Simulation summary

GaRh4Ir2Mo [P4/mmm, No. 123]
functional: PBEsol
computed band gap: 0.00 eV

Pt2Te [P63/mmc], P substituting for Te, 1 in 8
functional: r2SCAN
density of states within about 0.4 eV of the Fermi level: 0.404 states/eV per atom

InLaOSe2(110) [Aem2, No. 39], 5.3 Å thick layer
functional: PBEsol
ionization energy: 5.30 eV

NbSeI3 [C2/c, No. 15], As(Se), site fraction 1/8
functional: rVV10
remark: doubtful: it relaxed to a cell whose proportions differ from the given one's by over 8%
net spin moment of the cell: 1 μB
largest spin moment on one atom: 0.315 μB

magnesium boron nitride(110) [P4/mmm, No. 123], 8.7 Å thick layer
functional: BLYP
remark: doubtful: it includes the strain energy of another functional's geometry
surface energy: 0.47 J/m²

Ca4SrBaP4 [C2/m, No. 12]
functional: r2SCAN
density: 2.828 g/cm³
mean distance to the nearest neighbour: 2.945 Å
lattice constant a: 17.41 Å
lattice constant b: 4.742 Å
lattice constant c: 8.208 Å
β of the conventional cell: 118.1 °

H2HgNCl [Pmma, No. 51], neutral N(i), 40-atom supercell, elemental reference states
functional: PBEsol+D3(BJ)
remark: doubtful: it includes the strain energy of another functional's geometry
formation energy: 1.71 eV

Heusler MgNi2In [Fm-3m], (110) surface, 4.3 Å film
functional: PBEsol
surface energy: 1.20 J/m²

Ga7InTe4S4 [P3m1, No. 156], Br(Te) (site 2 of 4), site fraction 1/12
functional: r2SCAN+D3(BJ)-ATM
computed gap between filled and empty levels: 0.000 eV

OsBaF6 [R-3m, No. 166], Sr(Ba), site fraction 1/4
functional: PBEsol
net spin moment of the cell: 8 μB
largest spin moment on one atom: 1.149 μB

Bi2Rb [Fd-3m, No. 227]
functional: r2SCAN
remark: doubtful: the k-mesh, or the interpolation on it, may be too coarse
density of states within about 0.4 eV of the Fermi level: 0.283 states/eV per atom

AlB2-type magnesium diboride(10-11) [P6/mmm, No. 191], 10.6 Å thick layer
functional: HSEsol
computed band gap: 0.00 eV
experiment: bulk MgB2 (P6/mmm): band gap = 0 eV (a metal, no gap)

PbSn3Zn2Ba3 [Cm, No. 8]
functional: PET-OMAD-S (machine-learned potential)
volume: 32.0 Å³ per atom

Ni3CaSi2 [P6/mmm, No. 191], Sr(Ca), site fraction 1/6
functional: SevenNet-0 (machine-learned potential)
substitution energy: 0.51 eV

RhFe4Cr [F-43m, No. 216]
functional: r2SCAN
lattice constant a: 6.784 Å

HfCoGe [Pnma]
functional: MS1
density of states within about 0.4 eV of the Fermi level: 0.647 states/eV per atom